{"compound": "Sr₂Ru₂Al(010) slab", "space_group": "No. 64", "method": "DFT-r2SCAN", "WF [eV]": 2.59}
{"compound": "Li₅NBr₂", "space_group": "No. 71", "method": "DFT-HSE06", "theoretical minimum vertical gap between the valence and conduction bands [eV]": 3.50}
{"compound": "GaSb, doped with 10^19.3 cm⁻³ Zn, grown at 600 °C with anion share 0.5", "method": "r2SCAN", "remark": "in holes, at the solubility limit", "log₁₀(doping limit/cm⁻³)": 20.66}
{"compound": "P-doped ZnTe (10^17.8 cm⁻³) grown at 900 °C with an anion share of 0.35", "method": "HSE (33% exchange) with PBEsol spin-orbit shift", "acceptor transition level relative to the VBM [eV]": 0.0447}
{"compound": "LuOAt", "space_group": "No. 129", "method": "HSE06+D3", "formation energy [eV atom⁻¹]": -2.75}
{"compound": "TaNbW₂S₈", "space_group": "No. 25", "method": "r2SCAN+rVV10", "mass density [g/cm^3]": 6.59, "decomposition energy ΔEd (compound minus competing phases) [meV/atom]": 15, "E_coh [eV atom⁻¹]": 5.76, "density of states at the Fermi energy [per eV per atom]": 0.37}
{"compound": "CsNi₂S₂(101) slab", "space_group": "No. 139", "method": "DFT-PBE", "surface energy per unit area [J/m^2]": 0.21}
{"compound": "NdCuO₂", "space_group": "No. 194", "method": "DFT-r2SCAN", "remark": "4f levels left out", "theoretical bandgap energy [eV]": 2.68, "expt.": "NdCuO2 (R-3m): optical gap 3.14 eV (powder)"}